First-principles data

HfSSe, 2D form, -1.6% uniaxial strain along a shortest lattice vector by SevenNet-0 (machine-learned potential) (remark: without LO-TO splitting) -> maximum zone-center phonon frequency (no LO-TO splitting) 301 cm^-1
hexagonal germanium carbide [P6<sub>3</sub>mc, no. 186], on the lattice of SiC by DFT (PBEsol) (remark: doubtful; without LO-TO splitting) -> maximum zone-center phonon frequency (no LO-TO splitting) 901 cm^-1
BaCaSn2O6 [P4/mmm] by rigid-ion Morse (force field) (remark: without LO-TO splitting) -> maximum zone-center phonon frequency (no LO-TO splitting) 790 cm^-1
trigonal InGaAlAs<sub>3</sub> [P3m1, no. 156] by PET-OMat-S (machine-learned potential) (remark: without LO-TO splitting) -> maximum zone-center phonon frequency (no LO-TO splitting) 345 cm^-1
tetragonal InNaO [P-42m, no. 111] by DFT (PBEsol) (remark: without LO-TO splitting) -> maximum zone-center phonon frequency (no LO-TO splitting) 437 cm^-1
CuPt-ordered InGaAs2 [R3m], +1.6% biaxial strain in the (0001) plane by DFT (PBE) (remark: without LO-TO splitting) -> maximum zone-center phonon frequency (no LO-TO splitting) 229 cm^-1
tetragonal Ce<sub>2</sub>SnSiO<sub>8</sub> [I-4m2, no. 119], +2% biaxial strain in the (110) plane by DFT (PBE) (remark: without LO-TO splitting) -> maximum zone-center phonon frequency (no LO-TO splitting) 806 cm^-1
WSe2, sheet by r2SCAN meta-GGA (remark: without LO-TO splitting) -> maximum zone-center phonon frequency (no LO-TO splitting) 307 cm^-1
ZrWSiN [R3m] by PET-OMat-S (machine-learned potential) (remark: without LO-TO splitting) -> maximum zone-center phonon frequency (no LO-TO splitting) 501 cm^-1
TaTiN2 [Imm2] by PET-OMat-S (machine-learned potential) (remark: without LO-TO splitting) -> maximum zone-center phonon frequency (no LO-TO splitting) 594 cm^-1
hexagonal ZrTaN<sub>2</sub> [P-6m2, no. 187], -0.75% uniaxial strain along [11-20] by PET-MAD-S 1.6 (machine-learned potential) (remark: without LO-TO splitting) -> maximum zone-center phonon frequency (no LO-TO splitting) 699 cm^-1
chalcopyrite AgAlSe2 [I-42d], +3% biaxial strain in the (110) plane, other dimensions held by PET-MAD-S 1.6 (machine-learned potential) (remark: without LO-TO splitting) -> maximum zone-center phonon frequency (no LO-TO splitting) 333 cm^-1
tetragonal perovskite PTO, +3% uniaxial strain along [100] by DFT (PBE) (remark: without LO-TO splitting) -> maximum zone-center phonon frequency (no LO-TO splitting) 754 cm^-1; vs measured: unstrained PbTiO3 (tetragonal, P4mm): highest zone-centre phonon 794 cm⁻¹ (single crystal, A1(LO3) mode, Raman)
rhombohedral Mn<sub>3</sub>Cu<sub>2</sub>O<sub>5</sub> [R-3m, no. 166] by MACE-MPA-0 (machine-learned potential) (remark: without LO-TO splitting) -> maximum zone-center phonon frequency (no LO-TO splitting) 379 cm^-1
cubic Li<sub>2</sub>CdPb [Fm-3m, no. 225] by revPBE (remark: without LO-TO splitting) -> maximum zone-center phonon frequency (no LO-TO splitting) 260 cm^-1
rocksalt manganese(II) oxide [Fm-3m, no. 225] by DFT (PBEsol) (remark: not the ground state; without LO-TO splitting) -> maximum zone-center phonon frequency (no LO-TO splitting) 355 cm^-1; vs measured: highest zone-centre phonon 292 cm⁻¹ (antiferromagnetic, rhombohedrally distorted rocksalt, single crystal, 5 K, far-infrared reflectivity)